DFT results

compound, space group, case, method, atomic volume [Å³/atom], experiment
trigonal RuSr2BaSb2O6, "P3m1, No. 156", +1% biaxial strain in the (0001) plane, PET-MAD-S 1.6 (machine-learned potential), 16, -
HfGa2-type Al2Ti, -, -0.8% biaxial strain in the (100) plane, DFT (PBEsol), 15, unstrained Al2Ti (Cmmm): volume = 16.09 Å³/atom (diffraction)